yttrium gallium aluminum nitride (YGaAl<sub>2</sub>N<sub>4</sub>) [P-42m], +5.4% shear, axes [110] and [001] by TPSS → effective mass of electrons 0.23 m₀
Ga<sub>8</sub>GeO<sub>16</sub>Sn [P-1], biaxial ε<sub>∥</sub> = -2%, (010) plane by r2SCAN meta-GGA → calculated direct band gap 3.010 eV
barium titanium sulfide (BaTiS<sub>3</sub>) [R3m] by GGA-PBEsol → B<sub>0</sub> 71 GPa; vs measured: BaTiS3 (P63/mmc): bulk modulus 55.4 GPa (powder, synchrotron XRD in a diamond anvil cell)
Sc2Sb2SeTe5 [Cm] by PBE+D3(BJ) → volume 29.6 Å³ per atom
ordered SnS<sub>0.25</sub>Se<sub>0.75</sub> [Pm], [001] axis strained uniaxially by -1% by HSEsol → calculated direct band gap 1.202 eV; vs measured: unstrained SnS0.25Se0.75 (alloy, Pnma): band gap 0.99 eV (77 K)
lanthanum lutetium aluminum oxide (LaLuAl<sub>2</sub>O<sub>6</sub>) [R3] by optB88-vdW (remark: doubtful) → hole eff. mass (directional harmonic avg.) 1.718 m₀
B<sub>7</sub>InN<sub>8</sub> [Cmm2], at 2 GPa by HSE06 hybrid DFT → calculated band gap 3.73 eV
Sr4CuCoN4 [C2/m], -0.5% biaxial strain in the (001) plane by GGA-PBEsol (remark: doubtful) → mean in-plane stress σ<sub>∥</sub> (positive = tensile) -0.773 GPa
ordered TaS<sub>0.25</sub>Se<sub>1.75</sub> [P3m1] by PBE+D3(BJ) (remark: doubtful) → N(E) within ~0.4 eV of E<sub>F</sub> 0.637 states/eV per atom
intermetallic Gd<sub>3</sub>Cu<sub>8</sub>Al [P6<sub>3</sub>/mmc] by PBE+U → magnetization M 1.87 μ_B/atom
Cr3GeP [P-421m] by MS2 (remark: doubtful) → magnetization M 0.20 μ_B/atom
AlB<sub>3</sub>N<sub>4</sub> [Pmm2], at 1.5 GPa by GFN1-xTB (tight binding) (remark: doubtful: it relaxed to a cell whose proportions differ from the given one's by over 8%; without LO-TO splitting) → highest phonon wavenumber at q = 0 (without LO–TO splitting) 1454 cm⁻¹
Sc3TaO7 [C2221] by GGA-PBEsol → calculated band gap 3.38 eV
C<sub>2</sub>SiTa [P6<sub>3</sub>mc] by GGA-PBE → N(E) within ~0.2 eV of E<sub>F</sub> 0.349 states/eV per atom
rock-salt AsLa, biaxial ε<sub>∥</sub> = -3%, (001) plane by revPBE (remark: without LO-TO splitting) → highest phonon wavenumber at q = 0 (without LO–TO splitting) 151 cm⁻¹
Ru4Pt2NiAl7 [P4mm] by TPSS → N(E) within ~0.4 eV of E<sub>F</sub> 0.439 states/eV per atom
AsCaCo<sub>6</sub>Sb<sub>3</sub> [P-6m2] by GGA-PBE → formation energy -0.17 eV atom⁻¹
titanium vanadium oxide (TiVO<sub>4</sub>) [I-4m2], biaxial ε<sub>∥</sub> = +3.6%, (001) plane by GGA-PBE → volume 11.6 Å³ per atom
GaVC2 [Cm], +1.5% biaxial strain in the (001) plane by GGA-PBEsol → distance from Ga to its farthest first-shell neighbor 2.093 Å, out-of-plane strain ε<sub>⊥</sub> for the (001) orientation -1.435 %
AsCa<sub>2</sub>H<sub>3</sub>O<sub>6</sub> [P-62m] by r2SCAN+D3(BJ)-ATM (remark: doubtful) → hole eff. mass (directional harmonic avg.) 1.317 m₀
CdNiO<sub>6</sub>Si<sub>2</sub> [C2/c] by r2SCAN meta-GGA (remark: doubtful) → hole eff. mass (directional harmonic avg.) 7.098 m₀
rock-salt HfN by GGA-PBE → C<sub>44</sub> 112.5 GPa, ν<sub>H</sub> 0.262, v<sub>L</sub> (polycrystal) 5.873 km/s, v<sub>t</sub> (polycrystal) 3.337 km/s, Debye characteristic temperature from elastic data 489.1 K; vs measured: C44 150 GPa (rock salt), Poisson's ratio 0.28 (sound velocity), Debye temperature 291 K (NaCl type, 298 K, diffraction, X-ray Debye-Waller factors)
Al<sub>2</sub>BIn<sub>3</sub>N<sub>6</sub> [Cm] by GGA-PBE → hole eff. mass (directional harmonic avg.) 0.326 m₀
CaInNH2 [P-6m2] by GGA-PBE (remark: doubtful: it includes the strain energy of another functional's geometry) → formation energy 0.02 eV atom⁻¹